Simulation summary

Crystal, Symmetry, System, measured, Functional, Remark, Volume per atom [Å³ per atom]
CuHfN2, P3m1, -4.5% uniaxial strain along [0001], -, PET-MAD-S 1.6 (machine-learned potential), -, 11.3
FeS, P4/nmm, -, "volume = 17.03 Å³/atom (298 K, diffraction)", optB88-vdW, not the ground state; doubtful: it relaxed to a cell whose proportions differ from the given one's by over 8%, 14.3
lead cadmium chloride (Pb2CdCl6), "P3m1, no. 156", -, -, LDA, -, 26.2
VNi2Pb, Fm-3m, -, -, PET-OMat-S (machine-learned potential), -, 14.5
SnHfSiGeO8, "Imm2, no. 44", -, -, SevenNet-0 (machine-learned potential), -, 10.7
Ti-Ta-Ru-Cu compound TiTaRuCu, "F-43m, no. 216", at 2 GPa, -, optB86b-vdW, -, 14.8
zinc-blende InAs, F-43m, -, volume = 27.79 Å³/atom (diffraction), PBEsol, -, 28.2
τ-Co21Hf2B6, -, -, -, PBE, -, 10.1
Y2GeSiO7, "C2/m, no. 12", C2/m order with 100% unlike pairs, -, SevenNet-l3i5+D3(BJ) (machine-learned potential), -, 13.7
MnK2PI, "Ima2, no. 46", spins alternating (110) planes, -, PBE, -, 33.5
β-Si3N4, "P63/m, no. 176", started as P63/m, "volume = 10.39 Å³/atom (200 K, diffraction)", PBEsol+D3, -, 10.5
indium oxide (In2O3), "P-4m2, no. 115", -, In2O3 (R-3c): volume = 12.61 Å³/atom (diffraction), PBEsol, -, 14.1
Nb2TaCN2, "Immm, no. 71", +3% biaxial strain in the (001) plane, -, MACE-MPA-0 (machine-learned potential), -, 11.4
Ag2CaO2, C2/c, -, -, revPBE, -, 19.2
cesium strontium chloride (CsSrCl3), "Cm, no. 8", -, -, PET-OMAD-S+D3(BJ) (machine-learned potential), doubtful, 34.0
ordered Hf0.5Zr0.5O2, "P-4m2, no. 115", -, -, PBEsol, -, 11.0
CsSe2O6, "Fd-3m, no. 227", -, -, MACE-MPA-0 (machine-learned potential), -, 13.9
LiCu3Al4O8, C2, -1.5% biaxial strain in the (010) plane, -, SevenNet-l3i5 (machine-learned potential), -, 11.6
hafnium platinum nickel germanide (Hf2PtNiGe2), "P-4m2, no. 115", -, -, SevenNet-l3i5+D3(BJ) (machine-learned potential), -, 17.8
W3Pt, Cmmm, at 4.5 GPa, -, PBEsol, -, 15.3
WZ InP, -, -, InP (F-43m): volume = 25.03 Å³/atom (diffraction), PBE, -, 26.5
Ti2TaC2Si, P63mc, +1.5% biaxial strain in the (0001) plane, -, MACE-MPA-0 (machine-learned potential), -, 12.4
wurtzite BeS, -, -, -, PBEsol, -, 14.2
hafnium niobium nitride (Hf5NbN6), "P2/m, no. 10", -, -, PBEsol, -, 11.2
ordered NiGa0.4Al0.6, "P4/mmm, no. 123", -, -, PBE, -, 12.2
lead germanide (PbGe7), "Amm2, no. 38", -, -, PET-MAD-S 1.6 (machine-learned potential), -, 25.3
IrAgCu, P3m1, -, -, PET-OMat-S (machine-learned potential), -, 14.6
ZrSi2O6, C222, +1.5% biaxial strain in the (010) plane, -, PBE, -, 17.6
VNbO4, Cmmm, -, -, PBEsol, -, 10.8
cubic SrF2, -, -, volume = 16.26 Å³/atom (diffraction), r²SCAN, -, 16.2
Ni-Cu-Al compound NiCu3Al4, "P4/mmm, no. 123", -1.5% biaxial strain in the (110) plane, -, PBEsol, -, 12.4
Ti-Pb compound Ti3Pb, "P63/mmc, no. 194", -, -, PET-MAD-S 1.6 (machine-learned potential), -, 18.7